Cs2UBr6 (Fm-3m): calculated and measured properties

Lattice constant a: lab: 11.07 Å (X-ray powder diffraction) | calculated: GGA-PBEsol 11 Å
Highest zone-center phonon (calculated without LO-TO splitting): lab: 197 cm⁻¹ (A1g mode) | calculated: r2SCAN+U 187 cm⁻¹